Computed values

[OFR2] potassium tetratitanate [No. 12], pressure: 16 GPa: theoretical direct gap E_g,dir = 3.488 eV; vs measured: K2Ti4O9 (C2/m) at ambient pressure: band gap 3.54 eV (optical absorption edge)
[GW (G0W0 from HSE06)] orthorhombic iodine: theoretical direct gap E_g,dir = 2.506 eV; vs measured: band gap 1.3 eV
[HSE06] cubic ScPb2TaO6 [No. 225]: theoretical direct gap E_g,dir = 3.668 eV, orientationally averaged effective hole mass (harmonic average) = 0.464 mₑ
[HSE06] BaZrV2O8 [No. 164]: theoretical direct gap E_g,dir = 4.525 eV, median energy of optical transitions = 8.385 eV
[SCAN0] BaLa2MgS5 [No. 140]: theoretical direct gap E_g,dir = 3.236 eV
[HSEsol+SOC] C2H6Hg2O6S2 [No. 15], pressure: 6 GPa: theoretical direct gap E_g,dir = 4.081 eV, orientationally averaged effective hole mass (harmonic average) = 1.602 mₑ
[GW (G0W0 from HSE06)] Bi6O8S [No. 148]: theoretical direct gap E_g,dir = 3.453 eV, median energy of optical transitions = 6.389 eV
[r2SCAN] Mg5HgS4Se2 [P3m1], -1.5% biaxial strain in the (11-20) plane: theoretical direct gap E_g,dir = 1.615 eV
[HSE06] Cs2SiH6 [No. 225]: theoretical direct gap E_g,dir = 3.800 eV, Voigt–Reuss–Hill shear modulus = 8.56 GPa, Young's modulus (Voigt–Reuss–Hill average) = 21.84 GPa, elastic stiffness c11 = 27.60 GPa, elastic stiffness c12 = 10.54 GPa, elastic stiffness c44 = 8.58 GPa
[HSE06+D3] arsenic pentachloride [No. 12], pressure: 0.5 GPa: theoretical direct gap E_g,dir = 2.336 eV
[WC] Y3ScO6 [No. 146], +0.8% strain applied along the [0001] axis: theoretical direct gap E_g,dir = 4.673 eV
[HSEsol] Mg2ZnHgSSe3 [No. 6], pressure: 1 GPa: theoretical direct gap E_g,dir = 1.782 eV
[HSE06@PBE] thallium arsenic selenide [No. 160], +2.25% strain applied along the [1-100] axis: theoretical direct gap E_g,dir = 1.027 eV; vs measured: unstrained Tl3AsSe3 (R3m): band gap 1.3 eV
[HSE06@PBE] mercury(II) chloride [No. 36]: theoretical direct gap E_g,dir = 4.208 eV; vs measured: HgCl2 (Pnma): band gap 4.4 eV
[r²SCANh] Zr4Au4AlGa3 [P-43m]: theoretical direct gap E_g,dir = 1.211 eV, median energy of optical transitions = 3.171 eV
[RS-DDH] CH8N4O4Te [No. 2], biaxially strained by +1% in the (100) plane: theoretical direct gap E_g,dir = 6.215 eV
[WC] LiAgCrO4 [No. 82], +3.6% strain applied along the [001] axis: theoretical direct gap E_g,dir = 1.778 eV
[DD-PBE0] fluorine [No. 12]: theoretical direct gap E_g,dir = 11.79 eV
[HSE06] PbAl2ZrO6 [No. 155]: theoretical direct gap E_g,dir = 3.859 eV
[HSE06+D3(BJ)] Ag2SnCl6 [No. 148], biaxially strained by -1% in the (0001) plane: theoretical direct gap E_g,dir = 3.323 eV
[HSE06] RbAlI4O12 [C2]: theoretical direct gap E_g,dir = 4.830 eV
[evGW@r²SCAN] C10H12N2 [Cc], at 1.5 GPa: theoretical direct gap E_g,dir = 5.604 eV
[HSE06] LiBi4Nb3O14 [No. 15]: theoretical direct gap E_g,dir = 4.075 eV; vs measured: band gap 3.0 eV
[HSE06@PBE] BaCd2P2 [No. 164], biaxially strained by -1.5% in the (11-20) plane: theoretical direct gap E_g,dir = 1.437 eV; vs measured: unstrained BaCd2P2 (P-3m1): band gap 1.46 eV (powder, photoluminescence)
[PBEsol] La2Hf2O5Se2 [I4/mmm], -1.5% biaxial strain in the (001) plane: theoretical direct gap E_g,dir = 1.565 eV
[N12] Pb3Zn3SeTe5 [Cm], on the lattice of Pb3Cd3SeTe5: theoretical direct gap E_g,dir = 0.508 eV
[r²SCAN0] BaGeS2O8 [No. 166]: theoretical direct gap E_g,dir = 6.455 eV
[LDA] zinc(II) selenide [No. 186], input structure: variant 1 in space group P63mc: theoretical direct gap E_g,dir = 1.035 eV; vs measured: ZnSe (F-43m): band gap 2.8 eV (bulk)
[r2SCAN] BaSi4O9 [No. 5]: theoretical direct gap E_g,dir = 5.093 eV
[HSE06+D3] α-nitrogen [No. 205], pressure: 0.5 GPa (remark: doubtful: the pseudopotential, basis or grid may have caused an error): theoretical direct gap E_g,dir = 9.472 eV, orientationally averaged effective hole mass (harmonic average) = 8.204 mₑ; vs measured: N2 (Pa-3): optical gap 8.5 eV (film, 6 K, VUV absorption)
[PBEsol] vanadium disulfide [No. 205], UUDD spin arrangement: theoretical direct gap E_g,dir = 0.230 eV
[HSE06] Sr2HfSnO6 [No. 123]: theoretical direct gap E_g,dir = 4.835 eV